Computed values

When SnSi2C3 (Imm2) is calculated with HSE06@PBE, the calculated E_g is 1.91 eV.
We ran GGA-PBE on the (100) surface plane of tetragonal tantalum zirconium nitride TaZrN (No. 129) (film 7.7 angstroms in thickness) and found that its calculated E_g is 0.00 eV.
When the (11-20) surface plane of trigonal potassium platinum carbide K2PtC2 (No. 164) (film 7.6 angstroms in thickness) is calculated with HSE06@PBE, the calculated E_g is 1.14 eV.
We ran HSE on the (001) surface plane of c-Si (4.1 Å film with H-terminated surfaces) and found that its calculated E_g is 3.02 eV. In the lab, bulk Si (diamond cubic, Fd-3m) shows a band gap of 1.12 eV (300 K, absorptance spectroscopy with Tauc analysis).
We ran HSE06@PBE on monoclinic ordered W0.25Mo0.75S2 (No. 8) and found that its calculated E_g is 1.41 eV.
We ran GGA-PBE on the (11-20) surface plane of hexagonal In-Au-Bi compound InAu2Bi (No. 187) (film 8.8 angstroms in thickness) and found that its calculated E_g is 0.00 eV.
We ran HSE06@PBE on the (100) surface of matlockite-type BaFCl (P4/nmm) (11.1 Å film) and found that its calculated E_g is 6.15 eV.
We ran GGA-PBEsol on the (110) surface of B2 AuMg (Pm-3m) (4.6 Å film) and found that its calculated E_g is 0.00 eV.